DFT results

When CaHfO2F2 in R3m is calculated with SevenNet-l3i5 (machine-learned potential), the elastic stiffness coefficient c$_{44}$ is 73.54 GPa, the Poisson's ratio (Hill) is 0.298, the polycrystalline P-wave velocity is 5.628 km s⁻¹, the polycrystalline shear wave velocity is 3.021 km s⁻¹ and the θ$_{D}$ from elastic constants is 432.9 K.
When alpha-zirconium in No. 194 is calculated with PBE, the volume per atom is 23.3 Å3/atom. Experiment gives Zr (P63/mmc) a volume of 23.28 Å³/atom (diffraction).
We ran SCAN on BaCaZr$_{2}$O$_{6}$ in No. 123 and found that its volume per atom is 14.3 Å3/atom.
We ran PBE on TiSi2 in Fm-3m and found that its electronic density of states near the Fermi level (within about 0.2 eV) is 1.055 states/eV per atom, its Fermi velocity averaged over the Fermi surface is 3.639 10⁵ m/s, its spin polarization near the Fermi level is 19.50 % and its largest local magnetic moment (spin contribution) is 0.265 Bohr magnetons.
We ran PBEsol on ZrRuN2 in P-6m2 (on the lattice of ZrTiN2) and found that its electronic density of states near the Fermi level (within about 0.2 eV) is 0.712 states/eV per atom.
When Nb$_{5}$N$_{6}$ in No. 193 is calculated with MACE-MPA-0 (machine-learned potential), the heat of formation is -1.09 eV atom⁻¹.
When ordered Hf$_{0.5}$Zr$_{0.5}$O$_{2}$ in No. 115 (uniaxially strained by +2% along [100]) is calculated with r2SCAN0, the computed minimum direct energy gap is 7.026 eV.
We ran LDA on ordered Si$_{0.5}$Ge$_{0.25}$Sn$_{0.25}$ in No. 115 (-1% (110) biaxial strain) and found that its volume per atom is 23.3 Å3/atom.
We ran PBEsol on La$_{2}$YAlO$_{6}$ in No. 156 (remark: without LO-TO splitting) and found that its highest optical phonon frequency at Γ is 675 1/cm.
When Cd$_{2}$SnGeO$_{6}$ in No. 146 (-0.5% (0001) biaxial strain) is calculated with PBE, the volume per atom is 11.8 Å3/atom.
We ran PBE on phenacite-type germanium nitride (uniaxially strained by +1.6% along [0001]) and found that its harmonic mean of the directional hole effective masses is 1.725 m_0, its E$_{strained}$ − E$_{unstrained}$ is 3.386 meV/atom and its axial stress under uniaxial loading (tensile positive) is 5.410 GPa.
We ran optB88-vdW on Mn$_{3}$Ir in No. 194 ([1$\bar{1}$00] axis strained by -2.25%, remaining dimensions unchanged) and found that its computed bandgap energy is 0.00 eV. As measured, unstrained Mn3Ir (L12 (AuCu3 type), Pm-3m) has a band gap of 0 eV (metallic, no gap).
When MnGaGe in No. 129 (+0.5% (100) biaxial strain) is calculated with PBE, the volume per atom is 15.3 Å3/atom.
When HfPtSn in No. 216 is calculated with PBE, the crystallographic density D$_{x}$ is 12.55 g/cm³, the average nearest-neighbor distance is 2.766 Å, the cell length a is 6.387 Å and the avg. NN distance at the Hf site (4 neighbors) is 2.766 Å. In experiments on HfPtSn (F-43m), a = 6.31 Å (diffraction).
When ordered Rb$_{1.5}$Li$_{0.5}$O in No. 224 is calculated with MACE-MPA-0 (machine-learned potential), the frequency of the lowest Γ-point optical mode (negative values denote imaginary frequencies) is -221.3 1/cm.
We ran PBEsol on GaAlPAs in No. 160 (-1% (11$\bar{2}$0) biaxial strain) and found that its volume per atom is 21.2 Å3/atom.
When LaTiNO$_{2}$ in No. 51 (under an applied pressure of 15 GPa) is calculated with PBE, the harmonic mean of the directional hole effective masses is 0.436 m_0.
We ran PBE0@PBE on SnHfO$_{4}$ in No. 14 and found that its computed minimum direct energy gap is 4.804 eV.
When LiZn$_{7}$ in No. 187 is calculated with LDA, the volume per atom is 13.0 Å3/atom.
When cesium sodium indium chloride (Cs$_{2}$NaInCl$_{6}$) in No. 123 (under an applied pressure of 8 GPa) is calculated with PBEsol, the electron effective mass m* is 0.46 m_0.
When FePtNi$_{6}$ in No. 123 (uniaxially strained by +3% along [100]) is calculated with MACE-MPA-0 (machine-learned potential), the volume per atom is 11.8 Å3/atom.
We ran PBE on GaY2N3 in P3m1 and found that its harmonic mean of the directional hole effective masses is 2.345 m_0, its G$_{VRH}$ is 34.55 GPa, its Hill-averaged Young's modulus is 94.20 GPa, its elastic stiffness coefficient c$_{11}$ is 163.8 GPa and its elastic stiffness coefficient c$_{12}$ is 96.70 GPa.
We ran HSE06@PBE on Ag$_{2}$TaNbO$_{6}$ in No. 15 and found that its computed bandgap energy is 3.90 eV.
We ran HSE06@PBE on Zr$_{2}$SiGeO$_{8}$ in No. 47 (biaxially strained by -1.5% in the (010) plane, cell otherwise fixed) and found that its computed bandgap energy is 3.55 eV.
We ran r2SCAN on VMoSTe$_{3}$ in No. 156 and found that its magnetic moment per atom is 0.16 Bohr magnetons per atom.
When TiIrO$_{4}$ in No. 14 is calculated with PBE, the electronic density of states near the Fermi level (within about 0.4 eV) is 0.388 states/eV per atom.
When LiAgB$_{2}$C$_{2}$ in No. 164 is calculated with PBE, the cell length a is 2.784 Å, the lattice constant c is 7.923 Å, the crystallographic density D$_{x}$ is 5.011 g/cm³ and the average nearest-neighbor distance is 1.917 Å.
When Cd4HgTe5 in Imm2 is calculated with r2SCAN, the cell length a is 4.644 Å, the unit cell dimension b is 23.20 Å, the lattice constant c is 6.556 Å, the crystallographic density D$_{x}$ is 6.057 g/cm³, the average nearest-neighbor distance is 2.840 Å and the smallest first-neighbour distance of cadmium is 2.838 Å.
When PbCaTi$_{2}$O$_{6}$ in No. 25 is calculated with MACE-MPA-0 (machine-learned potential) (remark: doubtful: it relaxed to a cell whose proportions differ from the given one's by over 8%), the volume per atom is 13.8 Å3/atom.
We ran PBE on TaCrCo$_{2}$B$_{2}$ in No. 189 and found that its volume per atom is 10.1 Å3/atom.
We ran PBEsol on NaBiS2 in P-6m2 and found that its harmonic mean of the directional hole effective masses is 0.740 m_0.
We ran rev-vdW-DF2 on mercuric bromide (HgBr$_{2}$) in No. 137 and found that its volume per atom is 33.2 Å3/atom. Experimentally, HgBr2 (Cmc21) has a volume of 32.73 Å³/atom (diffraction).